First-principles data

crystal, space group, system, theory, remark, result, experimental value
Fe3CoB4, Cm, -, DFT-PBEsol, -, DOS within ~0.4 eV of E_F 0.768 states/eV per atom; spin polarization near the Fermi level -41.81 %; Voigt–Reuss–Hill shear modulus 102.0 GPa; isotropic Young's modulus in the Voigt–Reuss–Hill (VRH) scheme 272.2 GPa; highest Gamma-point phonon wavenumber of the calculated cell 676.8 cm⁻¹; maximum local spin moment 0.875 μB, -
RbAu2PSe4 (010) surface, I222, 12.0 Å film, DFT-HSE06, -, average nearest-neighbour interatomic distance 2.458 Å; separation of the film's two opposite outermost atomic planes 11.35 Å; smallest interatomic separation 2.225 Å, -
BeZn4S5, R3m, -, DFT-PBEsol, without LO-TO splitting, top zone-centre optical mode 595 cm⁻¹, -
L12 Ni3Fe, Pm-3m, "(311) surface, 6.3 Å film", DFT-HSE06, "doubtful: the run may have ended in a false, metastable or unconverged electronic or spin state", net magnetic moment μ 1.46 μB/atom, -
WMo2S5Te, Cm, -, rVV10, -, volume 20.1 Å^3/atom, -
V3Co, Pm-3n, "Ru substituting for Co, 1 in 8", DFT-PBEsol, -, ΔE_sub -0.05 eV, -
NiAuIn2 (10-10) surface, P-3m1, 7.2 Å film, BEEF-vdW, doubtful: it includes the strain energy of another functional's geometry, surface formation energy 0.73 J/m2, -
NbMoS3Se, Cm, "P_Se defect (next to 3 Mo), 1 in 6", rVV10, -, ΔE_sub 1.15 eV, -
NiFe (001) surface, I4_1/amd, 12.4 Å film, BEEF-vdW, -, net magnetic moment μ 1.73 μB/atom, -
Sc2Pt3Sn (10-10) surface, P-3m1, 11.9 Å film, DFT-HSE06, -, E_vac − E_F 4.03 eV, -
LaOH (11-20) surface, R-3m, 8.0 Å film, DFT-PBEsol, -, surface formation energy 0.86 J/m2, -
L12 Pt3In, Pm-3m, "Ge_In defect, 1 in 8", TM, doubtful: it includes the strain energy of another functional's geometry, ΔE_sub 0.37 eV, -
FrScSe2, P63/mmc, "(11-20) surface, 4.0 Å film", DFT-HSE06, -, electron affinity 1.93 eV, -
Mg6In2N (111) surface, Fm-3m, 5.1 Å film, r2SCAN+D3(BJ)-ATM+SOC, doubtful, DOS within ~0.2 eV of E_F 0.473 states/eV per atom, -
chalcopyrite ZnGeP2, I-42d, -, r2SCANh, -, calculated largest energy gap near the Fermi level 1.948 eV; calculated electronic gap between occupied and empty levels 1.948 eV, "band gap 2.0 eV (single crystal, absorption edge and electroreflectance)"
PdAl2, Fm-3m, "Sc substituting for Al, 1 in 16", DFT-PBEsol, -, ΔE_sub 0.12 eV, -